First-principles data

PBE gives TlCdCl3 (Pm-3m) (remark: without LO-TO splitting) an ω_max(Γ) of 232 1/cm. PBEsol predicts that PbSnSSe (R3m) has an elastic modulus C44 of 50.85 GPa, a ν_VRH of 0.264, a longitudinal sound speed in the polycrystalline material of 3.789 km s⁻¹, a polycrystalline transverse sound velocity of 2.146 km s⁻¹ and a Debye temperature from elastic constants of 239.9 K. GFN1-xTB (tight binding) predicts that willemite-II Si3N4 (I-43d) (-1.5% equibiaxial strain in (001)) has a V/N of 10.3 Å^3/atom. Experimentally, unstrained Si3N4 (P63/m) has a volume of 10.42 Å³/atom (diffraction). LDA gives an isolated sheet of AlSe an ionization potential (IP) of 5.18 eV. LDA gives PdNiAuAg (Cm) an average DOS within approximately ±0.2 eV of the Fermi level of 1.005 states/eV per atom, a mean Fermi velocity ⟨vF⟩ of 2.697 10⁵ m/s, a near-EF spin polarization of -51.78 % and a largest atomic spin magnetic moment of 0.363 Bohr magnetons. PBE+D3 gives Mg3ZnSe4 (Cmmm) an enthalpy of formation of -1.08 eV/atom. LDA gives an isolated sheet of Hf2VSnS8 an E_vac − EF of 6.05 eV. r2SCAN predicts that γ-TiCu (at 16 GPa) has an average DOS within approximately ±0.2 eV of the Fermi level of 0.526 states/eV per atom and a mean Fermi velocity ⟨vF⟩ of 4.189 10⁵ m/s. rev-vdW-DF2 predicts that Mo2STe3 (P-3m1) has an enthalpy of formation of -0.40 eV/atom. revPBE predicts that CoPtPd2Si4 (Pm) (+1.5% [001] uniaxial strain) has an average DOS within approximately ±0.2 eV of the Fermi level of 0.272 states/eV per atom. PBE predicts that BaCaMn2O6 (P-6m2) (constrained to the BaSrMn2O6 lattice) has a computed bandgap of 0.28 eV. PBE+D3(BJ) predicts that GaTaSe4 (P2/m) (-1.5% [001] uniaxial strain) has a maximum first-shell bond length around tantalum of 2.597 Å and an average Poisson strain of 0.393 %. r2SCAN predicts that an isolated sheet of InGaSe2 has a CBM depth below vacuum of 4.09 eV. PET-OMat-S (machine-learned potential) predicts that PtCu2Ga2 (R3m) has an enthalpy of formation of -0.12 eV/atom. PBE predicts that TiVC2 (R-3m) has a V/N of 9.5 Å^3/atom. GW (G0W0@PBE) gives ScGaAl2N4 (Pm) a computed bandgap of 4.24 eV.